DFT results

crystal & space group & system & experiment & functional & remark & result \\
\hline
trigonal ordered In$_{0.25}$Ga$_{0.25}$Al$_{0.5}$N(11$\bar{2}$0) surface & #156 & 4.9 Å film & - & HSE06@PBE & - & calculated E$_{gap}$ 2.04 eV \\
tin platinum telluride SnPtTe$_4$ & C2/m & (100) surface plane, 5.5 Å film & - & r2SCAN & doubtful: it includes the strain energy of another functional's geometry & surface formation energy 0.01 J/m^2 \\
strontium hafnium titanium oxide Sr$_2$HfTiO$_6$ & P4/mmm & - & - & r²SCAN+rVV10 & - & volume per atom 12.8 Å3/atom \\
CdPbSSe & R3m & - & - & PBEsol & - & a-axis length 4.067 angstrom; lattice parameter c 19.89 angstrom \\
zinc germanium nitride & R3m & substitutional O on the N site ($\mathrm{O_{N}}$) (next to 1 Ge and 3 Zn), under -0.8% of biaxial strain in the (0001) plane (on the ordered crystal's own axes), 1 in 14 & - & PBEsol & - & substitutional energy -2.23 eV \\
Pd-Ni compound PdNi & R$\bar{3}$m & (11$\bar{2}$0) surface plane, 8.1 Å film & - & PBE & - & average nearest-neighbour interatomic distance 2.524 angstrom; distance between the top and bottom atomic planes of the slab 6.845 angstrom; minimum interatomic distance 2.429 angstrom \\
CsCl-type LiAg & Pm-3m & (110) surface, 11.2 Å film & - & r2SCAN & doubtful & average DOS within approximately ±0.2 eV of the Fermi level 0.296 states/eV per atom \\
4H-SnSe2 & P63mc & sheet, 2 layers & - & RPBE+D3 & - & cleavage energy 0.28 J/m^2 \\
Ga3AlN4 & P3m1 & (11-20) surface, 8.0 Å film & - & WC & - & electron affinity χ 3.99 eV \\
barium strontium ruthenium oxide BaSrRu$_2$O$_6$ & Amm2 & neutral native Ru interstitial ($\mathrm{Ru_{i}}$), 30-atom cell, from the pure elements & - & r2SCAN & - & defect formation enthalpy ΔH$_f$ 2.23 eV \\
(11$\bar{2}$0) Al$_2$InBSb$_4$ surface & R3m & 8.4 Å film & - & PBE & - & electron affinity χ 4.03 eV \\
Li6ZnO4 & P42/nmc & neutral O vacancy, 44-atom cell & - & PBE & - & calculated largest eigenvalue gap in the neighborhood of the Fermi level 2.569 eV; calculated E$_{LUMO}$ − E$_{HOMO}$ 2.569 eV \\
CdI2-type hafnium diselenide & - & free-standing 2D crystal, 4 layers & - & PBE0@PBE & - & E$_{vac}$ − E$_{VBM}$ 6.24 eV \\
(110) Na$_2$HF surface & P4/mmm & 4.7 Å film & - & PBEsol+D3(BJ) & doubtful: it includes the strain energy of another functional's geometry & surface formation energy 0.47 J/m^2 \\
Li-Au compound Li$_3$Au & Fm$\bar{3}$m & (110) surface plane, 8.8 Å film & - & MACE-MPA-0 (machine-learned potential) & - & surface formation energy 0.51 J/m^2 \\
TaNbC2 & P-6m2 & (11-20) surface, 6.1 Å film & - & r2SCAN & - & average DOS within approximately ±0.2 eV of the Fermi level 0.398 states/eV per atom \\
MgSe$_{3}$Zn$_{2}$ & P3m1 & B-on-Zn substitution (site 2 of 2), 1 in 8 & - & LDA & doubtful: the moment doesn't fit the electron count, so bands are partly filled on this k-mesh & total spin magnetic moment of the cell 0.667 μ_B; largest single-site spin moment (m$_{max}$) 0.227 μ_B \\
AlGaNAs & P3m1 & - & - & PBEsol & - & ΔE$_f$ -0.26 eV/atom \\
cubic Al$_{4}$FeHgS$_{8}$ & F$\bar{4}$3m & - & - & PBEsol & - & average DOS within approximately ±0.4 eV of the Fermi level 0.202 states/eV per atom; spin polarisation near the Fermi level -97.70 %; largest single-site spin moment (m$_{max}$) 3.244 μ_B \\
Mg-Al compound MgAl & R$\bar{3}$m & (10$\bar{1}$0) surface plane, 6.1 Å film & - & PBEsol & doubtful & average DOS within approximately ±0.2 eV of the Fermi level 0.554 states/eV per atom \\
Fe$_2$TeSO$_8$F$_2$ & C2 & - & - & PBE & not the ground state & largest single-site spin moment (m$_{max}$) 4.209 μ_B \\
HfNbO4 & Pmmn & (010) surface, 3.6 Å film & - & r2SCAN & - & work function 3.29 eV \\
(0001) β-silicon nitride surface & P6$_3$/m & 4.4 Å film & - & PBEsol & - & E$_{vac}$ − E$_{VBM}$ 5.88 eV \\
alpha-cristobalite SiO2 & P41212 & (001) surface, 8.8 Å film & bulk SiO2 (P42/mnm): optical gap 8.75 eV (single crystal, 290 K, optical absorption threshold) & HSE06@PBE & - & calculated minimum direct band gap 5.439 eV \\
beta-GaS & P63/mmc & - & - & revPBE+D3(BJ) & - & m$_h$* (harmonic average over directions) 0.415 mₑ \\
ilmenite lithium niobate & - & substitutional Zr on the Nb site ($\mathrm{Zr_{Nb}}$), 1 in 8 & - & PBE & - & total spin magnetic moment of the cell 1 μ_B; largest single-site spin moment (m$_{max}$) 0.076 μ_B \\
aluminum gallium phosphide Al$_3$GaP$_4$ & P$\bar{4}$3m & - & - & CHGNet 0.3.0 (machine-learned potential) & - & volume per atom 20.9 Å3/atom \\
SnSiTe & P4/nmm & sheet, 1 layer & - & r²SCAN+rVV10 & - & calculated E$_{gap}$ 0.00 eV \\
titanium tin oxide TiSn$_3$O$_8$ & C222 & - & - & PBE & - & density 5.409 g/cm3; average nearest-neighbour interatomic distance 2.020 angstrom; a-axis length 5.610 angstrom; b 10.37 angstrom; lattice parameter c 5.614 angstrom; average distance from Sn to its 6 nearest neighbors 2.084 angstrom \\
laurionite-type HPbOBr & - & neutral Pb vacancy defect ($\mathrm{Vac_{Pb}}$), 32-atom cell, from the pure elements & - & PET-OMat-S (machine-learned potential) & - & defect formation enthalpy ΔH$_f$ 4.18 eV \\
K$_6$Si$_2$O$_7$ & P2$_1$/c & neutral H interstitial ($\mathrm{H_{i}}$), 30-atom cell, from the pure elements & - & PBEsol & doubtful: it includes the strain energy of another functional's geometry & defect formation enthalpy ΔH$_f$ 1.80 eV \\
Al$_2$CTe & R3m & - & - & PBEsol & - & a-axis length 3.625 angstrom; lattice parameter c 19.98 angstrom; density 4.239 g/cm3; average nearest-neighbour interatomic distance 2.144 angstrom; minimum interatomic distance 1.937 angstrom \\